| compound | space group | case | functional | calculated widest gap in the density of states around E$_F$ [eV] | calculated HOMO-LUMO gap [eV] | expt. |
|---|---|---|---|---|---|---|
| magnesium metagermanate ilmenite | - | cobalt-for-germanium substitution, 1 of 14 replaced | r2SCAN | 1.761 | 0.753 | undoped MgGeO3 (Pbca): optical gap = 5.68 eV (polycrystal, 295 K, diffuse reflectance) |
| C$_3$Si$_2$ | No. 8 | neutral vacancy on the carbon sublattice (site 3 of 6), 50-site supercell | HSE06 | 0.607 | 0.607 | - |
| Al$_3$Ga$_3$In$_2$P$_8$ | No. 6 | neutral gallium-on-indium antisite defect (site 1 of 2), 32-site supercell | M11 | 6.213 | 6.213 | - |
| AgHg2InS4 | I-42m | - | HISS+SOC | 1.292 | 1.292 | - |